- Sc2CI2 (No. 166), R-3m before relaxation: HSE06+D3 theoretical smallest direct gap 1.935 eV, energy relative to the P-3m1 structure 0.36 meV/atom
- α-molybdic oxide (No. 62), +2.4% equibiaxial strain in (010): r2SCAN+rVV10 volume 13 Å³/atom [observed: unstrained MoO3 (Pnma): volume 12.69 Å³/atom (diffraction)]
- BeCd3S3Se (No. 123): LDA density of states within about 0.2 eV of the Fermi level 0.161 states/eV per atom
- Mn2FeGe (P4/mmm): MACE-MPA-0 (machine-learned potential) bulk modulus 121 GPa
- PbVO3 (P21/m), spins ferromagnetic: PBEsol+SOC largest spin moment on one atom 0.976 μB, largest orbital moment on one atom, in size 0.020 μB
- MoTiS2Te2 (No. 187): r2SCAN+rVV10 bulk modulus 41 GPa
- Bi6O8S (No. 148): LAK hole mass (harmonic mean over directions) 1.696 m_e
- Fe2Pt (Fd-3m), spins tetrahedral: PBEsol mean distance to the nearest neighbour 2.489 Å
- MoLiPO (No. 51), +1.2% equibiaxial strain in (100): PBEsol volume 14 Å³/atom
- In4NP2As (No. 121): HISS (remark: doubtful: it includes the strain energy of another functional's geometry) energy relative to the Pmm2 order with 29% unlike pairs -25.53 meV/atom
- MgNiO2 (Pmmm): PBEsol transverse speed of sound in a polycrystal 4.520 km/s, elastic Debye temperature 719.7 K
- In2ZrTi3C2 (No. 164), in the unit cell of Hf3ZrIn2C2: PBEsol density of states within about 0.4 eV of the Fermi level 0.418 states/eV per atom
- CrMnSb2O8 (Cmmm), +0.75% shear strain between [010] and [100]: PBEsol density of states within about 0.4 eV of the Fermi level 0.248 states/eV per atom, spin polarisation near the Fermi level 58.76 %, largest spin moment on one atom 3.047 μB, energy relative to the unstrained cell 0.078 meV/atom, shear stress 0.299 GPa
- Sc5SbTe4 (No. 71): PBEsol volume 24 Å³/atom
- CdZnMg4O6 (No. 5), under uniaxial strain of +2% in the [010] direction: PET-MAD-S 1.6 (machine-learned potential) energy relative to the unstrained cell 3.075 meV/atom, uniaxial stress, positive in tension 4.733 GPa
- BiFeCu (No. 129): SCAN+rVV10 magnetic moment 0.9 μB/atom
- MoTiAs2 (No. 26), under uniaxial strain of +1% in the [001] direction: r²SCAN lattice constant a 3.419 Å, lattice constant b 6.379 Å, lattice constant c 6.162 Å, density 7.258 g/cm³, mean distance to the nearest neighbour 2.514 Å, shortest distance from Ti to its first shell of neighbours 2.505 Å
- zirconium triselenide (ZrSe3) (No. 63): rev-vdW-DF2 formation energy -1.1 eV/atom
- CaSbAsO6 (No. 162): PBEsol theoretical band gap 2.8 eV
- Pb3Hg4STe6 (R3m), on the lattice of Cd3Hg4STe6: r²SCAN (remark: doubtful: the gap is so narrow that the bands may be crossed or inverted) theoretical smallest direct gap 0.198 eV
- C7H4Cl2O (No. 4): HSE06+D3 theoretical smallest direct gap 3.845 eV
- CdPbF4 (No. 123), 10 GPa: HSE06 lattice constant a 3.854 Å, lattice constant c 5.635 Å, density 7.849 g/cm³, mean distance to the nearest neighbour 2.343 Å, shortest distance from F to its first shell of neighbours 2.320 Å, longest distance from F to its first shell of neighbours 2.725 Å
- Sn3SeTe2 (No. 164): HSE06 theoretical band gap 0.0 eV
- C4H8N10O8 (P-1), +0.8% biaxial strain in the (010) plane: HSE06+D3(BJ) (remark: doubtful) hole mass (harmonic mean over directions) 7.538 m_e